formula & symmetry & system & method & remark & result & expt. \\
\hline
Ag$_{3}$NO$_{3}$Se & No. 161 & point defect Sn$_{\mathrm{N}}$, 1/4 substitution & HSE06 hybrid DFT & - & theoretical largest eigenvalue gap in the neighborhood of the Fermi level 0.888 eV; theoretical ε(lowest unoccupied) − ε(highest occupied) 0.000 eV & - \\
Ba2HgAsP & Cmc21 & - & MS1 & doubtful: it includes the strain energy of another functional's geometry & ΔH$_{mix}$ relative to Ba$_{2}$HgAs$_{2}$ (Cmc21) and Ba$_{2}$HgP$_{2}$ (Cmc21) -1.135 meV/atom & - \\
Ag$_{2}$AuMg$_{3}$ & No. 164 & neutral point defect Ag$_{\mathrm{Au}}$, simulation box of 36 atoms & r2SCAN meta-GGA & doubtful & electronic density of states near the Fermi level (within about 0.4 eV) 0.254 states/eV per atom & - \\
CsK2OsO4 & I-4m2 & (100) surface, 12.8 Å film & r2SCAN meta-GGA & - & net spin moment 0.12 Bohr magnetons per atom & - \\
Ba2ZrSnO6 & Fm-3m & neutral Li interstitial, 40-atom cell, from the pure elements & HSE06 hybrid DFT & doubtful: it includes the strain energy of another functional's geometry & formation energy E$_{f}$ 3.26 eV & - \\
Al$_{4}$C$_{5}$Zr$_{2}$ & No. 166 & point defect Cl$_{\mathrm{C}}$ (next to 3 Al and 3 Zr), 1/20 substitution & HSE06 hybrid DFT & - & electronic density of states near the Fermi level (within about 0.4 eV) 0.083 states/eV per atom & - \\
Ca6PdBi2 & P-62m & (10-10) surface, 14.5 Å film & HSE06 hybrid DFT & doubtful: it includes the strain energy of another functional's geometry & surface formation energy 0.49 J m⁻² & - \\
CrFe2Al & P4/mmm & - & r2SCAN+SOC & - & net spin moment 0.28 Bohr magnetons per atom & CrFe2Al (Fm-3m): saturation moment per atom = 0.3952 μB (2 K, SQUID) \\
AlB2-type B$_{2}$Hf & No. 191 & (11$\bar{2}$0)-oriented surface, film thickness 10.9 Å & r2SCAN+rVV10 & - & work function Φ 4.55 eV & B2Hf (P6/mmm): work function = 3.6 eV (298 K) \\
Pb$_{4}$S$_{3}$Se & No. 59 & (010)-oriented surface, film thickness 9.0 Å & MS0 & - & E$_{vac}$ − E$_{CBM}$ 3.43 eV & - \\
FeNb$_{4}$Ta$_{3}$ & No. 123 & neutral point defect V$_{\mathrm{Ta}}$ (14-fold site), pure-element reservoirs, 32-atom supercell & r2SCAN+rVV10 & doubtful: it includes the strain energy of another functional's geometry & formation energy E$_{f}$ 3.14 eV & - \\
HgSb$_{4}$Sn$_{2}$Zn & No. 82 & point defect In$_{\mathrm{Sn}}$ (site 2 of 2), 1/8 substitution & PET-OMat-S (machine-learned potential) & - & ΔE$_{sub}$ -0.03 eV & - \\